trigonal Te (P3121): theory against experiment

### C11
| source | value | notes |
|---|---|---|
| DFT-PBE | 28.95 GPa | calculated |
| PBE+SOC | 27.37 GPa | calculated |
| PBE+D3(BJ) | 54.56 GPa | calculated |
| PET-OMat-S (machine-learned potential) | 32.33 GPa | calculated |
| DFT-r2SCAN | 20.53 GPa | calculated |
| PET-MAD-S 1.6+D3(BJ) (machine-learned potential) | 28.15 GPa | calculated |
| DFT (LDA) | 59.65 GPa | calculated |
| AM05 | 48.73 GPa | calculated |
| DFT-PBEsol | 53.87 GPa | calculated |
| r2SCAN+D3(BJ) | 30.45 GPa | calculated |
| PET-OMat-S+D3(BJ) (machine-learned potential) | 44.69 GPa | calculated |
| r2SCAN+rVV10 | 32.71 GPa | calculated |
| PBE+D3 | 47.24 GPa | calculated |
| r2SCAN+rVV10 and r2SCAN | 33 GPa | calculated |
| experiment | 33 GPa | - |
| experiment | 32.7 GPa | trigonal, single crystal |
| experiment | 34.4 GPa | single crystal |

### Lattice constant a
| source | value | notes |
|---|---|---|
| DFT-PBEsol | 4.314 Å | calculated |
| SCAN | 4.434 Å | calculated |
| PBE+D3 | 4.312 Å | calculated |
| DFT-r2SCAN | 4.606 Å | calculated |
| PBE0 | 4.736 Å | calculated |
| DFT-HSE06 | 4.616 Å | calculated |
| BLYP | 5.234 Å | calculated |
| DFT-PBE | 4.51 Å | calculated |
| DFT (LDA) | 4.278 Å | calculated |
| HSE06+D3 | 4.311 Å | calculated |
| vdW-DF2 | 4.865 Å | calculated |
| r2SCAN+D3 | 4.479 Å | calculated |
| PBE+D3(BJ) | 4.31 Å | calculated |
| r2SCANh | 4.712 Å | calculated |
| experiment | 4.457 Å | α (γSe type), 298 K |
| experiment | 4.457 Å | A8 (Se type), hexagonal, 298 K |
| experiment | 4.45 Å | 298 K |

### C33
| source | value | notes |
|---|---|---|
| MS2 | 77.56 GPa | calculated |
| PET-OMat-S (machine-learned potential) | 49.28 GPa | calculated |
| r2SCAN+D4 | 67.52 GPa | calculated |
| r2SCAN+D3(BJ) | 70.33 GPa | calculated |
| r2SCAN+rVV10 and r2SCAN | 71.8 GPa | calculated |
| DFT (LDA) | 89.16 GPa | calculated |
| DFT-PBE | 63.64 GPa | calculated |
| PET-MAD-S 1.6+D3(BJ) (machine-learned potential) | 48.37 GPa | calculated |
| PET-OMat-S+D3(BJ) (machine-learned potential) | 54.25 GPa | calculated |
| DFT-PBEsol | 88.38 GPa | calculated |
| DFT-r2SCAN | 61.14 GPa | calculated |
| r2SCAN+D3(BJ)-ATM | 68.53 GPa | calculated |
| SevenNet-l3i5 (machine-learned potential) | 44.19 GPa | calculated |
| PBE+SOC | 61.23 GPa | calculated |
| experiment | 71.7 GPa | trigonal, single crystal, 298 K |
| experiment | 72.2 GPa | single crystal, 295 K, sound velocity |
| experiment | 70.8 GPa | trigonal, single crystal, 298 K |

### Poisson's ratio
| source | value | notes |
|---|---|---|
| PET-OMat-S+D3(BJ) (machine-learned potential) | 0.336 | calculated |
| DFT-r2SCAN | 0.217 | calculated |
| r2SCAN+D3(BJ) | 0.216 | calculated |
| DFT-PBE | 0.213 | calculated |
| DFT (LDA) | 0.24 | calculated |
| MS2 | 0.188 | calculated |
| RPBE+D3 | 0.204 | calculated |
| PET-MAD-S 1.6 (machine-learned potential) | 0.303 | calculated |
| PET-MAD-S 1.6+D3(BJ) (machine-learned potential) | 0.31 | calculated |
| r2SCAN+D4 | 0.218 | calculated |
| SevenNet-l3i5 (machine-learned potential) | 0.387 | calculated |
| optB88-vdW | 0.243 | calculated |
| DFT-PBEsol | 0.235 | calculated |
| PET-OMat-S (machine-learned potential) | 0.295 | calculated |
| experiment | 0.33 | hexagonal |

### Volume
| source | value | notes |
|---|---|---|
| BEEF-vdW | 37.43 Å³/atom | calculated |
| r2SCAN-L | 36.88 Å³/atom | calculated |
| DFT-r2SCAN | 36.02 Å³/atom | calculated |
| rSCAN | 35.78 Å³/atom | calculated |
| SevenNet-l3i5 (machine-learned potential) | 35.42 Å³/atom | calculated |
| PBE0 | 37.35 Å³/atom | calculated |
| BLYP | 46.77 Å³/atom | calculated |
| PBEsol+D3 | 31.63 Å³/atom | calculated |
| PET-OMat-S+D3(BJ) (machine-learned potential) | 32.74 Å³/atom | calculated |
| DFT-HSE06 | 35.79 Å³/atom | calculated |
| vdW-DF-C09 | 32.29 Å³/atom | calculated |
| r2SCAN+D4 | 34.63 Å³/atom | calculated |
| DFT-PBEsol | 31.91 Å³/atom | calculated |
| DFT (LDA) | 31.42 Å³/atom | calculated |
| experiment | 33.77 Å³/atom | diffraction |
| experiment | 33.99 Å³/atom | diffraction |
| experiment | 34.00 Å³/atom | diffraction |

### Lattice constant c
| source | value | notes |
|---|---|---|
| rev-vdW-DF2 | 6.001 Å | calculated |
| BLYP | 5.914 Å | calculated |
| DFT-PBEsol | 5.955 Å | calculated |
| DFT-r2SCAN | 5.911 Å | calculated |
| DFT (LDA) | 5.927 Å | calculated |
| vdW-DF2 | 6.052 Å | calculated |
| PBE0 | 5.769 Å | calculated |
| HSEsol | 5.859 Å | calculated |
| optB86b-vdW | 6.001 Å | calculated |
| DFT-HSE06 | 5.806 Å | calculated |
| PBE+D3(BJ) | 5.967 Å | calculated |
| BEEF-vdW | 5.952 Å | calculated |
| DFT-PBE | 5.954 Å | calculated |
| revTPSS | 6.021 Å | calculated |
| experiment | 5.926 Å | α (γSe type), 298 K |
| experiment | 5.92 Å | hexagonal |
| experiment | 5.927 Å | A8 (Se type), hexagonal, 298 K |